Simulation summary

As measured, unstrained Ta2O5 (Pmmm) has a volume of 12.73 Å³/atom (diffraction). When Ta2O5 (space group No. 12) (-1.6% uniaxial strain along [010]) is calculated with PET-MAD-S 1.6 (machine-learned potential), the cell volume per atom is 18 Å^3/atom.

We ran rev-vdW-DF2 on PbSnCl4 (space group No. 12) and found that its cell volume per atom is 30 Å^3/atom.

When ordered W0.25Mo0.75Te2 (space group No. 187) is calculated with rev-vdW-DF2, the cell volume per atom is 25 Å^3/atom.

When BaFeF5 (P21/c) is measured, the volume is 15.30 Å³/atom (diffraction). We ran PBE+U on BaFeF5 (space group No. 19) and found that its cell volume per atom is 15 Å^3/atom.

In experiments on PtS2 (P-3m1), the volume is 18.26 Å³/atom (diffraction). When PtS2 (space group No. 164) is calculated with LDA, the cell volume per atom is 17 Å^3/atom.

We ran MACE-MPA-0 (machine-learned potential) on Sc4InN5 (space group R-3m) (-2% biaxial strain in the (0001) plane) and found that its cell volume per atom is 11 Å^3/atom.

We ran GGA-PBEsol on Ta2HfC3 (space group No. 71) and found that its cell volume per atom is 11 Å^3/atom.

Experiment gives unstrained Zn2SiO4 (R-3) a volume of 12.52 Å³/atom (diffraction). We ran rigid-ion Morse (force field) on Zn2SiO4 phase II (+2.4% uniaxial strain along [001]) and found that its cell volume per atom is 11 Å^3/atom.

When CdFeTe2 (space group P-4m2) (+2% biaxial strain in the (001) plane) is calculated with GGA-PBE, the cell volume per atom is 32 Å^3/atom.

In the lab, TlI (Pm-3m) shows a volume of 36.99 Å³/atom (diffraction). When CsCl-type TlI (space group Pm-3m) is calculated with MS2, the cell volume per atom is 37 Å^3/atom.

When ordered WS1.5Se0.5 (space group No. 6) is calculated with PBE+D3(BJ), the cell volume per atom is 18 Å^3/atom.

In the lab, PtGa2 (Fm-3m) shows a volume of 17.21 Å³/atom (diffraction). We ran GGA-PBEsol on fluorite-type PtGa2 and found that its cell volume per atom is 17 Å^3/atom.